Simulation summary

- BiScO3 [C2/c]: r²SCAN V/N 13.8 Å³ per atom [expt.: BiScO3 (C2): volume = 13.73 Å³/atom (diffraction)]
- Co<sub>6</sub>Fe(10-11) [R-3]: r²SCAN surface energy per unit area 2.71 J/m^2
- InCdLiSe<sub>3</sub> [Cm]: r²SCAN+rVV10 volumetric mass density 4.90 g/cm3, E<sub>compound</sub> − E<sub>competing</sub> phases 9 meV per atom, cohesive energy E<sub>c</sub> 3.20 eV per atom
- Ga4Sb3As [P-43m], interstitial Cu: the study of a defect (r²SCAN+rVV10, against HSE06's band edges) E<sub>form</sub> (mid-gap Fermi level, growth conditions favoring the defect) 1.37 eV, ΔE<sub>f</sub> of the interstitial (E<sub>F</sub> at mid-gap, μ of the pure element) 1.37 eV
- Ir<sub>4</sub>La<sub>8</sub>Ca(310) [I4/m]: r²SCAN surface energy per unit area 0.59 J/m^2
- Ni<sub>15</sub>ZrSb<sub>4</sub> [P4/mmm]: r²SCAN formation enthalpy -0.14 eV per atom
- Pt<sub>2</sub>ErSi<sub>2</sub>(103) [P4/nmm]: r²SCAN surface energy per unit area 1.42 J/m^2
- CuAgGeSe<sub>3</sub> [Cc]: the study of doping limits (r²SCAN, against HSE06's band edges) n-type Fermi-level pinning position below the conduction band edge -0.151 eV, VBM-referenced Fermi energy at the hole-doping limit -0.47 eV